| formula | symmetry | system | experiment | functional | result |
|---|---|---|---|---|---|
| tetragonal Li2YAu4 | No. 139 | - | - | r2SCAN meta-GGA | density 11.59 g cm⁻³; crystal binding energy relative to isolated atoms 3.69 eV per atom; Fermi-level density of states 0.427 per eV per atom |
| cubic K2RuTaO6 | No. 225 | - | - | HSE06 hybrid DFT | calculated bandgap energy 1.0 eV |
| tetragonal CsCdTl3 | No. 123 | - | - | r2SCAN meta-GGA | volume per atom 36 A^3/atom |
| Ag2CuF4 | Cmce | - | - | r2SCAN meta-GGA | magnetization M 0.0 μB per atom |
| monoclinic InNbO4 | - | - | - | r2SCAN+rVV10 | enthalpy of formation -2.6 eV per atom |
| orthorhombic Ba2InBSe5 | No. 26 | - | - | HSE06 hybrid DFT | calculated minimum direct band gap 2.44 eV |
| monoclinic NaB2F7 | No. 4 | non-spin-polarized | - | DFT (PBE) | calculated bandgap energy 8.0 eV |
| hexagonal BaWO4 | No. 180 | - | BaWO4 (I41/a): formation enthalpy = -2.942 eV/atom (298 K) | r2SCAN meta-GGA | enthalpy of formation -2.8 eV per atom |
| ZnNiMn3O8 | Cm | - | - | DFT (PBE) | density 5.18 g cm⁻³; E_hull (compound itself excluded from the hull) 17 meV/atom; crystal binding energy relative to isolated atoms 4.78 eV per atom |
| trigonal TiFeBe4 | No. 164 | - | - | r2SCAN meta-GGA | calculated bandgap energy 0.0 eV |
| hexagonal CaCdO2 | No. 194 | - | - | r2SCANh | enthalpy of formation -2.2 eV per atom |
| tetragonal YHf2Ir3 | No. 123 | - | - | r2SCAN meta-GGA | enthalpy of formation -1.0 eV per atom |
| orthorhombic LaRhTe | No. 62 | - | - | r2SCAN meta-GGA | magnetization M 0.0 μB per atom |
| hexagonal Gd2Os3Ir | No. 194 | - | - | r2SCAN meta-GGA | modulus of elasticity in shear 64 GPa; tensile modulus 174 GPa |
| rhombohedral Ce3N4 | No. 166 | - | - | r2SCAN meta-GGA | magnetization M 0.0 μB per atom |
| tetragonal Mn4Pt4N | No. 123 | - | - | DFT (PBE) | magnetization M 0.0 μB per atom |
| tetragonal NpRh2Si2 | No. 139 | - | - | r2SCAN meta-GGA | majority-minus-minority spin polarisation of the current 0.0 % |
| trigonal Rb3NiO2 | No. 152 | - | - | r2SCAN meta-GGA | maximum local magnetic moment 0.82 μB; μ_0M 0.00 T; energy advantage of parallel spin alignment over the best alternative arrangement -8 meV per magnetic atom |
| orthorhombic Ti3Mo2S2 | No. 44 | - | - | r2SCAN meta-GGA | density 6.16 g cm⁻³; E_hull (compound itself excluded from the hull) 129 meV/atom; crystal binding energy relative to isolated atoms 5.35 eV per atom; Fermi-level density of states 0.58 per eV per atom |
| dolomite-type MnSn(BO3)2 | - | - | saturation moment per atom = 0.502 μB (powder, in a saturating field, 1.8 K, saturation magnetization in fields up to 14 T) | r2SCAN+U | maximum local magnetic moment 4.33 μB; μ_0M 0.00 T; energy advantage of parallel spin alignment over the best alternative arrangement -1 meV per magnetic atom |
| cubic Ba2CaBiO6 | No. 225 | - | - | r2SCAN meta-GGA | weight fraction released as O2 in the first step 1.3 % |
| orthorhombic MgMnTiO4 | No. 74 | - | - | r2SCAN+U | enthalpy of formation -2.9 eV per atom |
| cubic Nb3Co3N | No. 227 | - | - | DFT (PBEsol) | calculated bandgap energy 0.0 eV |
| CsPaO3 | Fd-3m | - | - | r2SCAN meta-GGA | volume per atom 20 A^3/atom |